Task: estimate the r²SCAN result for Pb replacing Sc in magnesium scandium sulfide (#141) (1-in-8 replacement).
Answer: computed max. energy gap near E_F 0.968 eV and computed highest occupied to lowest unoccupied eigenvalue gap 0.000 eV
Measurements on undoped MgSc2S4 (Fd-3m) find a band gap of 3.0 eV (powder, 300 K, optical).